Simulation summary

- BeSe in P63mc, no. 186, (11-20) facet: r²SCAN+rVV10 ionization energy 6.34 eV
- Al12W5N13 in I-4m2, no. 119: r2SCAN density 6.97 g/cm³, energy above competing phases 91 meV/atom, cohesive energy 6.09 eV/atom, states at Fermi level 0.10 per eV per atom
- BeB2S4 in P42/m, (101) surface: r2SCAN surface energy 0.07 J/m2
- YHS in P-6m2, no. 187: r2SCAN energy of formation -1.78 eV/atom
- KIrO2 in R-3m, (10-17) surface: r2SCAN surface energy 1.00 J/m2
- As2S3 in Pna21, no. 33: r²SCAN+rVV10 energy of formation -0.16 eV/atom; vs measured: As2S3 (P21/c): formation enthalpy = -91.61 kJ/mol (298 K, fluorine bomb calorimetry)
- Sn3W4S11 in P3: r²SCAN+rVV10 volume 22.6 Å³/atom
- V5WSi2 in P-4m2: PBEsol with the coupling to phonons Sommerfeld coefficient γ 56.08 mJ/(mol K²)